ZnAl2SnO6 in No. 164, (0001) plane strained biaxially by +2.4% by MACE-MPA-0+D3(BJ) (machine-learned potential) → volume 11.3 Å³/atom
strontium iron tungstate in No. 225 by AM05 → volume 12.4 Å³/atom; vs observed: Sr2FeWO6 (P21/c): volume 12.57 Å³/atom (diffraction)
Ba5PbSr2Ta4O18 in No. 174 by r2SCAN+rVV10 → volume 16.2 Å³/atom
Zn7Se2Te5 in No. 160 by PBEsol0+SOC → volume 26.3 Å³/atom
Ba2CdSb2 in Cmc21 by DFT-PBEsol → volume 36.6 Å³/atom
SrSiO3 in Pm-3m by PBEsol+D3 → volume 9.7 Å³/atom; vs observed: SrSiO3 (C2/c): volume 14.87 Å³/atom (293 K, diffraction)
ordered BeTe0.75Se0.25 in No. 38, (010) plane strained biaxially by +3% by DFT-PBEsol → volume 22.4 Å³/atom
CrB-type NbB in Cmcm, -1.6% biaxial strain in the (001) plane by DFT-PBEsol → volume 11.0 Å³/atom; vs observed: unstrained NbB (Cmcm): volume 11.39 Å³/atom (diffraction)
GaAl2PAs2 in No. 156 by PET-OMat-S (machine-learned potential) → volume 22.7 Å³/atom
Mg2ScAu in No. 99 by r2SCAN+SOC → volume 20.4 Å³/atom
RbLi2SbBr6 in No. 148, (0001) plane strained biaxially by -0.8% by MS2 → volume 34.0 Å³/atom
YGaTe2 in Amm2 by DFT-PBEsol → volume 25.5 Å³/atom